Calculated properties

formula	symmetry	case	theory	remark	result	experiment
V2CO (11-20)	R-3m	7.3 Å slab	GGA-PBEsol	-	average distance from each atom to its closest neighbor 1.965 Å; distance between the top and bottom atomic planes of the slab 6.155 Å; closest atom–atom distance 1.917 Å	-
MgO (110)	-	9.0 Å slab	LDA	-	calculated lowest direct bandgap 2.116 eV	bulk MgO (rocksalt, Fm-3m): band gap = 7.5 eV (approximate value)
NaCl (110)	-	18.1 Å slab	GGA-PBE	-	E_vac − E_CBM 1.9 eV	NaCl (Fm-3m): electron affinity = 0.5 eV (single crystal, from Ag vacuum threshold minus Ag contact barrier, internal photoemission threshold)
InGaAlAs3	Pmm2	neutral In vacancy (site 1 of 2), 24-atom cell, from the pure elements	revPBE	doubtful: it includes the strain energy of another functional's geometry	formation energy 2.2 eV	-
SrHfTe6	Amm2	-	PBE+D3(BJ)	-	electronic DOS in a window of about ±0.2 eV centered on the Fermi energy 0.374 states/eV per atom	-
InN	-	N_i⁰ center, 36 atoms per supercell	GGA-PBEsol	-	maximum host-atom displacement 0.674 Å	-
InGaAl2P4	Pm	P_Ga⁰ center, 32 atoms per supercell	HSE06@PBE	-	calculated largest Eg near the Fermi energy 0.884 eV; calculated E_LUMO − E_HOMO 0.884 eV	-
MnP-type NiSi (001)	-	8.4 Å slab	GGA-PBE	-	work function φ 4.5 eV	NiSi (Pnma): work function = 4.7 eV
AlNbN2 (11-20)	R-3m	5.8 Å slab	GGA-PBEsol	-	calculated band gap 0.0 eV	-
Si3Sn2Ge	Cm	-	PET-OMat-S (machine-learned potential)	-	bulk modulus B0 58 GPa	-
ScFe2	Fd-3m	-	GGA-PBE	-	length of lattice vector a 6.972 Å	a = 7.039 Å (diffraction)
Ti4ZnSnN2	P-6m2	Ti_i⁰ center, 32-atom host supercell, chemical potentials taken from the elemental phases	rev-vdW-DF2	doubtful: it includes the strain energy of another functional's geometry	formation energy 1.9 eV	-